Mn-Al compound Mn2Al (No. 140)
functional: LDA
remark: not the ground state; doubtful
density of states within about 0.2 eV of the Fermi level: 1.111 states/eV per atom

Y-La compound YLa (No. 164)
functional: PBEsol
remark: without LO-TO splitting
highest zone-center phonon: 127 cm⁻¹

MgTe (F-43m), +1.6% biaxial strain in the (001) plane, other dimensions held
functional: PBEsol
remark: without LO-TO splitting
highest zone-center phonon: 228 cm⁻¹
experimental value: unstrained MgTe (phase not stated): zone-centre TO phonon = 235 cm⁻¹ (300 K, Raman spectroscopy)

Zr-Ir compound ZrIr (No. 63)
functional: r²SCAN
volume: 17.7 Å³ per atom
experimental value: ZrIr (Pm-3m): volume = 18.26 Å³/atom (diffraction)

Ag-Cu-Ni compound Ag8CuNi (No. 65)
functional: MACE-MPA-0 (machine-learned potential)
formation energy: 0.08 eV per atom

InMnGaF6 (P312), +3% biaxial strain in the (0001) plane, other dimensions held
functional: mTASK
magnetic moment: 0.56 μB per atom

tetragonal N3Nb4
functional: r²SCAN
formation energy: -1.14 eV per atom

GeSbV (No. 107)
functional: HSE06
elastic constant C13: 73.54 GPa
elastic constant C33: 204.3 GPa
elastic constant C44: 115.9 GPa
Poisson's ratio (Hill average): 0.180
longitudinal speed of sound in a polycrystal: 5.701 km/s
transverse speed of sound in a polycrystal: 3.562 km/s